First-principles data

ZnInGaSnO₆ (No. 146) by HSE06 -> calculated band gap 3.28 eV
Nd₂LuGa₅O₁₂ (No. 98) by HSE06 (remark: 4f levels left out) -> calculated band gap 5.02 eV
Be₆Al₄Si₈C₁₁N₄ (No. 156) by DD-r2SCANH -> calculated band gap 2.63 eV
Cu₂ZnSiTe₃S (No. 8) by HSE06 -> calculated band gap 1.11 eV
ZrSe₂ (No. 227) by HSE06 -> calculated band gap 0.57 eV; vs experimental value: ZrSe2 (P-3m1): optical gap = 1.2 eV (nominal composition, actually Se-deficient, optical measurements)
CaMg₂N₂ (No. 164) by HSE06 -> calculated band gap 3.27 eV; vs experimental value: band gap = 3.2 eV (trigonal P-3m1, powder, 300 K, diffuse reflectance)
CsHg₂AlSe₄ (No. 152) by HSE06 -> calculated band gap 2.25 eV
Pt₇I₈Br₆ (No. 64) by HSE06 -> calculated band gap 0.49 eV
Zr₃Ru₅SiSb₂ (No. 156) by r2SCAN -> calculated band gap 0.43 eV
ZnAl₂S₄ (No. 82) by HSE06 -> calculated band gap 4.30 eV; vs experimental value: ZnAl2S4 (layered hexagonal): band gap = 4.36 eV
Bi₃Os₃O₁₁ (No. 201) by r2SCAN -> calculated band gap 0.00 eV
Cs₄VSe₄ (No. 218) by HSE06 -> calculated band gap 1.94 eV
ZnAl₂GeAs₄ (No. 121), start: r²SCAN by GW (G0W0 from r2SCAN) -> calculated band gap 1.76 eV
Cs₈Zn₃BeTi₄O₁₆ (No. 1) by DD-RSH-CAM with spin-orbit coupling -> calculated band gap 7.41 eV
HgCdP₄ (No. 7) by r2SCAN+rVV10 -> calculated band gap 1.55 eV
CeGeO4 (I41/a) by HSE06 -> calculated band gap 3.39 eV
In₁₆O₁₇ (No. 8) by HSE06 -> calculated band gap 1.85 eV
BaPd₂O₃ (No. 65) by r2SCAN -> calculated band gap 0.00 eV
Ba7Zn6Hf4O21 (F-43m) by r2SCAN -> calculated band gap 3.79 eV
Cs4Cu2Cd5S8 (Pban) by HSE06 -> calculated band gap 2.99 eV
MgBr₂·6H₂O (No. 12) by HSE06 -> calculated band gap 5.62 eV
Sm5Ir2O12 (I41/a) by HSE06 (remark: 4f levels left out) -> calculated band gap 1.08 eV
Cs₃In₁₀Sb₇ (No. 9) by HSE06 -> calculated band gap 0.46 eV
MgRuSe₄ (No. 14) by HSE06 -> calculated band gap 1.28 eV
LiIr₂Al₄ (No. 166) by r2SCAN -> calculated band gap 0.00 eV
Rb₄LiSn₈TeBr₃Cl₁₆ (No. 1) by HSEsol -> calculated band gap 3.10 eV
Y₂Be₂(BO₃)₃(OH)·H₂O (No. 1) by HSE06 with spin-orbit coupling -> calculated band gap 7.24 eV
AuAsTe (No. 15) by HSE06 -> calculated band gap 0.62 eV
Ca2B2O5 (P21/c) by HSE06 -> calculated band gap 6.36 eV
ThFeC (No. 131) by r2SCAN -> calculated band gap 0.00 eV
NpNbO₆ (No. 2), no spin by r2SCAN -> calculated band gap 1.40 eV
half-Heusler LiZnP by DD-r2SCANH with spin-orbit coupling -> calculated band gap 2.08 eV; vs experimental value: band gap = 2.04 eV (optical measurement at room temperature)